## hexagonal H6N6OsV2 (space group P63/mcm)
r²SCAN+rVV10 results
cell volume per atom: 8 Å3/atom

## Sm5TaMoO12 (space group C2)
r2SCAN meta-GGA results
cell volume per atom: 14 Å3/atom

## LaSc2AlTe6 (space group Cmc21)
HSE06 hybrid DFT results
cell volume per atom: 34 Å3/atom

## hexagonal Ge2S3 (space group P63/mmc)
vdW-DF-cx results
cell volume per atom: 19 Å3/atom

## Ru (space group Im-3m), no spin
r²SCAN+rVV10 results
cell volume per atom: 14 Å3/atom
expt.: Ru (P63/mmc): volume 13.57 Å³/atom (diffraction)

## PTI (C2HN3) (space group P63/mcm)
r²SCAN+rVV10 results
cell volume per atom: 11 Å3/atom

## FeCo2Be (space group Fm-3m)
r2SCAN meta-GGA results
cell volume per atom: 10 Å3/atom

## tetragonal Mo2Si (space group I4/mcm)
r2SCAN meta-GGA results
cell volume per atom: 14 Å3/atom

## orthorhombic FeK3O4 (space group Pnma)
r²SCAN+U results
cell volume per atom: 17 Å3/atom
expt.: volume 17.15 Å³/atom (diffraction)

## cubic In2O7Si2 (space group Fd-3m)
r2SCAN meta-GGA results
cell volume per atom: 10 Å3/atom
expt.: In2O7Si2 (C2/m): volume 11.89 Å³/atom (300 K, diffraction)

## cubic InNNb3 (space group Pm-3m)
DFT (PBEsol) results
cell volume per atom: 16 Å3/atom

## tetragonal Cu2GeIn3 (space group P-4m2)
r2SCAN meta-GGA results
cell volume per atom: 20 Å3/atom